DFT results

Formula; Space group; experimental value; Method; Result
Rh2SrSe6; P-31m; -; GGA-PBEsol; "elastic modulus C33 102.4 GPa; elastic modulus C44 22.29 GPa; VRH Poisson's ratio 0.362; longitudinal wave velocity of the polycrystalline aggregate 4.171 km s⁻¹; polycrystalline transverse sound velocity 1.938 km s⁻¹; Debye temperature Θ_D from the average sound velocity 229.0 K"
LiOH; R3m; -; BLYP; "elastic modulus C33 96.88 GPa; elastic modulus C44 17.89 GPa; VRH Poisson's ratio 0.259; longitudinal wave velocity of the polycrystalline aggregate 6.926 km s⁻¹; polycrystalline transverse sound velocity 3.952 km s⁻¹; Debye temperature Θ_D from the average sound velocity 651.1 K"
ZnSbAs; P3m1; -; GGA-PBEsol; "elastic modulus C33 91.82 GPa; elastic modulus C44 46.62 GPa; VRH Poisson's ratio 0.294; longitudinal wave velocity of the polycrystalline aggregate 4.044 km s⁻¹; polycrystalline transverse sound velocity 2.184 km s⁻¹; Debye temperature Θ_D from the average sound velocity 263.0 K"
Ni3BaSi; P4/nmm; -; GGA-PBEsol; "elastic modulus C33 160.3 GPa; elastic modulus C44 49.54 GPa; VRH Poisson's ratio 0.344; longitudinal wave velocity of the polycrystalline aggregate 4.542 km s⁻¹; polycrystalline transverse sound velocity 2.212 km s⁻¹; Debye temperature Θ_D from the average sound velocity 290.6 K"
AgInTe2; I-42d; longitudinal speed of sound = 3.12 km/s (at room temperature, by ultrasonic pulse-echo, on a polycrystal), transverse speed of sound = 1.516 km/s (diamond-like, ceramic, ultrasonic resonance interference), Debye temperature = 156 K (calorimetric, low-temperature heat capacity); r²SCAN; "elastic modulus C33 52.69 GPa; elastic modulus C44 19.89 GPa; VRH Poisson's ratio 0.347; longitudinal wave velocity of the polycrystalline aggregate 3.222 km s⁻¹; polycrystalline transverse sound velocity 1.558 km s⁻¹; Debye temperature Θ_D from the average sound velocity 160.8 K"
WLi2S4; I-42m; -; rev-vdW-DF2; "elastic modulus C33 12.96 GPa; elastic modulus C44 9.01 GPa; VRH Poisson's ratio 0.239"
TeSbCl; P3m1; -; rev-vdW-DF2; "elastic modulus C33 28.88 GPa; elastic modulus C44 12.98 GPa; VRH Poisson's ratio 0.259"
Cu3Ru2Y; P6/mmm; -; r²SCAN; "elastic modulus C33 299.1 GPa; elastic modulus C44 65.22 GPa; VRH Poisson's ratio 0.332; longitudinal wave velocity of the polycrystalline aggregate 5.218 km s⁻¹; polycrystalline transverse sound velocity 2.614 km s⁻¹; Debye temperature Θ_D from the average sound velocity 352.3 K"
Na2Ta2Se3S; P3m1; -; r²SCAN; "elastic modulus C33 128.7 GPa; elastic modulus C44 42.00 GPa; VRH Poisson's ratio 0.231; longitudinal wave velocity of the polycrystalline aggregate 4.445 km s⁻¹; polycrystalline transverse sound velocity 2.629 km s⁻¹; Debye temperature Θ_D from the average sound velocity 321.8 K"
RuZr6Si2; P-62m; -; GGA-PBEsol; "elastic modulus C33 149.8 GPa; elastic modulus C44 69.68 GPa; VRH Poisson's ratio 0.331; longitudinal wave velocity of the polycrystalline aggregate 5.432 km s⁻¹; polycrystalline transverse sound velocity 2.733 km s⁻¹; Debye temperature Θ_D from the average sound velocity 341.3 K"
Sc4Co3; R-3m; -; r²SCAN; "elastic modulus C33 125.5 GPa; elastic modulus C44 59.36 GPa; VRH Poisson's ratio 0.325; longitudinal wave velocity of the polycrystalline aggregate 5.494 km s⁻¹; polycrystalline transverse sound velocity 2.797 km s⁻¹; Debye temperature Θ_D from the average sound velocity 364.9 K"
Pt3CuAl2; P3m1; -; r²SCAN; "elastic modulus C33 332.3 GPa; elastic modulus C44 56.02 GPa; VRH Poisson's ratio 0.364; longitudinal wave velocity of the polycrystalline aggregate 4.354 km s⁻¹; polycrystalline transverse sound velocity 2.011 km s⁻¹; Debye temperature Θ_D from the average sound velocity 276.6 K"
Pb; I4/mmm; "Pb (Fm-3m): Poisson's ratio = 0.446 (polycrystal, cast rod, static lateral contraction), transverse speed of sound = 700 m/s, or 0.7 km/s (293 K); Pb (phase not stated): longitudinal speed of sound = 2.16 km/s (bulk (plate) velocity, annealed), Debye temperature = 88 K (14 to 573 K, calorimetric, mean value fitted over temperature range)"; r²SCAN; "elastic modulus C33 51.12 GPa; elastic modulus C44 17.29 GPa; VRH Poisson's ratio 0.391; longitudinal wave velocity of the polycrystalline aggregate 2.299 km s⁻¹; polycrystalline transverse sound velocity 0.974 km s⁻¹; Debye temperature Θ_D from the average sound velocity 104.2 K"
Cs2PtC6N6; P-31m; -; GGA-PBEsol; "elastic modulus C33 13.22 GPa; elastic modulus C44 6.88 GPa; VRH Poisson's ratio 0.369; longitudinal wave velocity of the polycrystalline aggregate 2.612 km s⁻¹; polycrystalline transverse sound velocity 1.189 km s⁻¹; Debye temperature Θ_D from the average sound velocity 135.2 K"
Ni3Co6NbTi2; R3m; -; GGA-PBEsol; "elastic modulus C33 442.3 GPa; elastic modulus C44 105.4 GPa; VRH Poisson's ratio 0.288; longitudinal wave velocity of the polycrystalline aggregate 6.688 km s⁻¹; polycrystalline transverse sound velocity 3.647 km s⁻¹; Debye temperature Θ_D from the average sound velocity 539.8 K"
Ni3PtZr2Si4; P-4m2; -; r²SCAN; "elastic modulus C33 284.9 GPa; elastic modulus C44 93.00 GPa; VRH Poisson's ratio 0.321; longitudinal wave velocity of the polycrystalline aggregate 6.113 km s⁻¹; polycrystalline transverse sound velocity 3.137 km s⁻¹; Debye temperature Θ_D from the average sound velocity 432.9 K"